According to revPBE+D3(BJ), AlB5N6 (R32, no. 155) (+1% equibiaxial strain in (0001)) has a calculated lowest direct bandgap of 3.694 eV.
At the HSE06 level, ScInTe3 (P3m1, no. 156) shows a calculated lowest direct bandgap of 1.120 eV.
At the PBE level, ilmenite-type MgGeO3 (R-3) shows a calculated lowest direct bandgap of 4.145 eV. In experiments on MgGeO3 (Pbca), the optical gap is 5.68 eV (polycrystal, 295 K, diffuse reflectance).
At the HSE06 level, rock-salt RbCl shows a calculated lowest direct bandgap of 6.059 eV. When RbCl (Fm-3m) is measured, the band gap is 8.5 eV (rock salt, mostly low-temperature values).
At the PBEsol+D3(BJ) level, Ga2AlAs3 (I-4m2, no. 119) shows a calculated lowest direct bandgap of 0.557 eV.
At the HSE06+D3(BJ)-ATM level, AgSbNb2O7 (I-4m2, no. 119) (pressure: 2.5 GPa) shows a calculated lowest direct bandgap of 2.327 eV.
At the HSE06@PBE level, WMoSe4 (P-3m1, no. 164) (+1.5% equibiaxial strain in (0001)) shows a calculated lowest direct bandgap of 1.752 eV. Experiment gives unstrained WMoSe4 (alloy, P63/mmc) a smallest direct gap of 1.6 eV (80 K, reflectance).
According to HSE06@PBE, CsPt2Se3 (R-3m, no. 166) (pressure: 6 GPa) has a calculated lowest direct bandgap of 1.514 eV.
According to HSE06@PBE, CuPt-ordered Ga2PAs (R3m) (+1% uniaxial strain along [11-20]) has a calculated lowest direct bandgap of 1.425 eV. Experiment gives GaP0.5As0.5 (alloy, F-43m) a smallest direct gap of 2.04 eV (polycrystal, 1e+17 carriers per cm³, 300 K, electroreflectance).
According to PW91, AlN (P63/mmc) (started as NiAs type) has a calculated lowest direct bandgap of 4.905 eV. In the lab, AlN (F-43m) shows a smallest direct gap of 5.93 eV (film, spectroscopic ellipsometry).
According to RPBE, Pb2HfZrO6 (P4/mmm, no. 123) has a calculated lowest direct bandgap of 2.457 eV.
According to PBE, defect chalcopyrite CdGa2Se4 (I-4, no. 82) has a calculated lowest direct bandgap of 1.329 eV. Measurements on it find a smallest direct gap of 2.5 eV (direct, photoconductivity).